When double perovskite Ba2CaOsO6 (at 12 GPa) is calculated with TPSS, the magnetization M is 0.2 μB/atom.
When MoVS4 [P-3m1] is calculated with PBE+D3(BJ), the magnetization M is 0.1 μB/atom.
We ran PW91+SOC on rock-salt chromium nitride [No. 225] (remark: not the ground state) and found that its magnetization M is 1.2 μB/atom.
When WReS4 [No. 187] is calculated with PBEsol, the magnetization M is 0.0 μB/atom.
When nickel [No. 225] is calculated with PBEsol, the magnetization M is 0.7 μB/atom. Experimentally, it has a saturation moment per atom of 0.606 μB (fcc, 0 K).
We ran WC on MgMnO2 [No. 166] (remark: not the ground state) and found that its magnetization M is 1.2 μB/atom.
We ran LDA on Sc2IrCoO6 [No. 99] and found that its magnetization M is 0.0 μB/atom.
When a two-dimensional crystal of vanadium disulfide (+1% biaxial strain in its plane) is calculated with PBE+U, the magnetization M is 0.3 μB/atom.
When NaMgVF6 [No. 163] is calculated with PBE+U, the magnetization M is 0.2 μB/atom.
We ran RPBE on CoCuC2 [No. 38] and found that its magnetization M is 0.3 μB/atom.
We ran PBEsol on YTiFe4 [F-43m] (on the lattice of YHfFe4) (remark: doubtful) and found that its magnetization M is 1.0 μB/atom.
We ran r2SCAN on γ-HFeO2 [No. 63] (at 10 GPa) (remark: not the ground state) and found that its magnetization M is 1.2 μB/atom.
We ran PBEsol on RhNi [No. 166] (remark: doubtful) and found that its magnetization M is 0.5 μB/atom.
We ran PBEsol on WMn3Zn4 [No. 123] and found that its magnetization M is 1.2 μB/atom.
When Fe4ZnB4Si [No. 65] (spins alternating (001) planes) is calculated with PW91, the magnetization M is 0.0 μB/atom.
When MgCoZn8O10 [No. 156] is calculated with r2SCAN, the magnetization M is 0.1 μB/atom.
When Ti2CoCu [P4/mmm] is calculated with vdW-DF-C09, the magnetization M is 0.0 μB/atom.
When CsKMoF6 [No. 216] (+2.4% uniaxial strain along [111]) is calculated with PBE, the magnetization M is 0.2 μB/atom.
We ran r2SCAN on tetrataenite (NiFe) (at 10 GPa) and found that its magnetization M is 1.8 μB/atom. Experimentally, Fe0.5Ni0.5 (alloy, Fm-3m) at ambient pressure has a saturation moment per atom of 1.65 μB (magnetisation).
We ran vdW-DF2 on a two-dimensional crystal of CdNi2Cl6 and found that its magnetization M is 0.4 μB/atom.
We ran PBE on WVO4 [No. 14] (spins alternating (001) planes) and found that its magnetization M is 0.0 μB/atom.
When BaSr4Mn5O15 [No. 166] is calculated with r2SCAN, the magnetization M is 0.6 μB/atom.
When TaMnB4 [No. 186] (spins ferromagnetic) is calculated with PBE, the magnetization M is 0.2 μB/atom.
We ran r2SCAN on cubic perovskite potassium nickel trifluoride [No. 221] (+1.5% biaxial strain in the (001) plane) (remark: not the ground state) and found that its magnetization M is 0.4 μB/atom.